orthorhombic ordered Cd0.6Hg0.4S (Imm2) by PET-MAD-S 1.6 (machine-learned potential) -> G_Hill 13.17 GPa, VRH Young's modulus 36.72 GPa, Γ-point frequency of the computational cell's topmost phonon branch 284.0 cm⁻¹, Poisson's ratio ν_H in the Hill approximation 0.394, polycrystalline longitudinal sound velocity 3.604 km/s, isotropic aggregate V_S 1.506 km/s
(001)-oriented orthorhombic CoLaGe2 surface (Cmcm), film thickness 8.4 Å by PBEsol -> specific surface energy 1.31 J/m²
monoclinic Al2Ga4Ca3 (C2/m), neutral Al antisite on the Ca site (Al(Ca)) (12-fold site), 27-atom simulation cell by r²SCAN -> electronic DOS in a window of about ±0.4 eV centered on the Fermi energy 0.364 states/eV per atom
tetragonal ZrNi2Ge2 (P4/nmm), Al on the Ge site (Al(Ge)) (5-fold site), 1 out of 16 by PBEsol -> substitution energy E_sub 0.61 eV
orthorhombic TiSnAg2S4 (Pmn2_1) by r2SCAN+D3(BJ) (remark: doubtful) -> directional harmonic mean hole mass ⟨1/m_h*⟩⁻¹ 1.913 m0
cotunnite (lead chloride), Ga on the Pb site (Ga(Pb)), 1 out of 8 by r2SCAN+rVV10 -> total magnetic moment per cell 1 μB, largest on-site spin moment 0.274 μB
monoclinic Ti4Sb4TeSe3 (C2) by SCAN+rVV10 -> electronic DOS in a window of about ±0.4 eV centered on the Fermi energy 0.302 states/eV per atom
Ca4Zn3 (Fmmm) by r²SCAN -> density 3.058 g/cm³, average nearest-neighbor distance 3.042 Å, average distance d_avg from Zn to the 12 nearest atoms 3.210 Å
rhombohedral Bi2RuNaO6 (R3), neutral vacant Bi site (Va(Bi)) (site 1 of 2), 30-atom supercell, elemental reference states by optB88-vdW (remark: doubtful: it includes the strain energy of another functional's geometry) -> defect formation energy 4.27 eV
Ti2PtCuAl2 (P-6m2), (11-20) surface, 8.7 Å film by HSE06 -> theoretical electronic band gap 0.00 eV
monoclinic FeNbScSiGe (Cm) by MACE-MPA-0 (machine-learned potential) -> V/N 15.7 A^3/atom
trigonal Sn5Ge3Si4 (P3m1), Sb on the Sn site (Sb(Sn)) (site 4 of 5), 6.67% Sb doping by PBEsol (remark: doubtful) -> total magnetic moment per cell 0.299 μB, largest on-site spin moment 0.024 μB
tetragonal NiPt2Fe9 (P4/mmm) by TM -> electronic DOS in a window of about ±0.4 eV centered on the Fermi energy 0.985 states/eV per atom, electron spin polarization in an energy window around E_F -49.08 %, largest on-site spin moment 2.734 μB
Mo2SSeTe2 (Cm), sheet, 1 layer by r2SCAN+D3(BJ) -> electron band mass 0.52 m0
cubic Laves phase Co2Yb, neutral vacant Yb site (Va(Yb)), 24-site supercell, μ_Co at the Co-rich limit by PBEsol (remark: doubtful) -> defect formation energy 1.95 eV
monoclinic PtLaGeSi (P2_1/m), As on the Ge site (As(Ge)), 1 out of 8 by AM05 -> electronic DOS in a window of about ±0.4 eV centered on the Fermi energy 0.346 states/eV per atom
YSc2Zn (P4mm), neutral H interstitial, 32-atom cell, from the pure elements by PBEsol -> defect formation energy -1.15 eV
rhombohedral MoV4 (R-3m) by HSE12s -> electronic DOS in a window of about ±0.2 eV centered on the Fermi energy 1.186 states/eV per atom
tetragonal Rh2LaP2 (I4/mmm), neutral vacant Rh site (Va(Rh)) (5-fold site), 30-atom simulation cell by r²SCAN -> average outward displacement of the defect's nearest neighbors 0.055 Å, maximum change in position of a host atom 0.103 Å
hexagonal nickel chloride (P6_3mc), ultrathin sheet, 1L nanosheet by evGW0@r2SCAN -> theoretical electronic band gap 7.22 eV; vs experiment: bulk NiCl2 (phase not stated): band gap = 4.7 eV (charge-transfer gap)
chalcopyrite CuBS2 by HSE06 -> theoretical max. energy gap near E_F 2.747 eV, theoretical energy separation between the highest filled and lowest empty states 2.747 eV; vs experiment: band gap = 3.61 eV (powder, UV-Vis diffuse reflectance)
rhombohedral Fe2Cr3MgO8 (R3m), neutral vacant O site (Va(O)) (next to 2 Cr and 2 Fe), 28-atom simulation cell by HSE06 -> electronic DOS in a window of about ±0.4 eV centered on the Fermi energy 0.018 states/eV per atom, total magnetic moment per cell 16 μB, largest on-site spin moment 3.945 μB
RbLiPdF6 (P312), (11-20) surface, 10.5 Å film by HSE06 -> ionization potential (IP) 7.92 eV
(110)-oriented tetragonal CoFe4Zr5 surface (P4/mmm), film thickness 4.4 Å by r2SCAN+rVV10 -> vacuum work function 3.76 eV
(11-20)-oriented rhombohedral CrRbF6 surface (R-3), film thickness 7.5 Å by r²SCAN -> largest on-site spin moment 1.000 μB
(11-20)-oriented rhombohedral Sn2AsTe surface (R3m), film thickness 6.1 Å by SCAN+rVV10 (remark: doubtful: it includes the strain energy of another functional's geometry) -> specific surface energy 0.49 J/m²
monoclinic Mo2WTa2S10 (Cm) by r2SCAN+D3(BJ) -> electronic DOS in a window of about ±0.4 eV centered on the Fermi energy 0.316 states/eV per atom
hexagonal Ti6CSb2 (P-62m), neutral N interstitial (N(i)), 27-atom supercell, elemental reference states by HSE06 (remark: doubtful: it includes the strain energy of another functional's geometry) -> defect formation energy -1.69 eV
half-Heusler CoNbGe, W on the Nb site (W(Nb)), 1 out of 8 by PBEsol -> substitution energy E_sub 1.80 eV
orthorhombic Ag3Yb5 (Fmmm), Y on the Yb site (Y(Yb)) (9-fold site), 1 out of 20 by PBEsol (remark: doubtful) -> substitution energy E_sub 0.09 eV
hexagonal Zn6TaTi2 (P6/mmm) by HSE06 -> electronic DOS in a window of about ±0.4 eV centered on the Fermi energy 0.473 states/eV per atom
cubic potassium hexachloromanganate(IV) (Fm-3m) by PBEsol -> magnetic moment 0.33 μB/atom